r²SCAN+U run on rhombohedral Ba2FeZrO6 [R-3m] finished: cell volume per atom = 13.6 Å^3/atom
DFT (r2SCAN) run on rhombohedral Pb4MnTe5 [R-3m] finished: cell volume per atom = 32.8 Å^3/atom
PBE0 run on Be2ScF7 [C2/c] finished: cell volume per atom = 16.7 Å^3/atom
DFT-PBE run on cubic Ba2FeUO6 [Fm-3m] finished: cell volume per atom = 15.0 Å^3/atom; vs lab value: volume 14.61 Å³/atom (diffraction)
r²SCAN+rVV10 run on tetragonal TlReO4 finished: cell volume per atom = 17.5 Å^3/atom; vs lab value: TlReO4 (P21/c): volume 18.22 Å³/atom (diffraction)
DFT (r2SCAN) run on monoclinic MoSeO5 [Cm] finished: cell volume per atom = 16.8 Å^3/atom
DFT (r2SCAN) run on hexagonal perovskite Ba5Nb4O15 finished: cell volume per atom = 14.4 Å^3/atom; vs lab value: volume 14.28 Å³/atom (298 K, diffraction)
r²SCAN+rVV10 run on orthorhombic CaZn [Pnma] finished: cell volume per atom = 25.9 Å^3/atom
DFT (r2SCAN) run on monoclinic YB3O6 [C2] finished: cell volume per atom = 8.5 Å^3/atom
rev-vdW-DF2 run on α-GeSe [Pnma] finished: cell volume per atom = 23.5 Å^3/atom; vs lab value: volume 22.57 Å³/atom (diffraction)
DFT (r2SCAN) run on orthorhombic LaVO2N [Pna2_1] finished: cell volume per atom = 12.1 Å^3/atom
r²SCAN+U run on NiMn2ReO6 [R3] finished: cell volume per atom = 10.9 Å^3/atom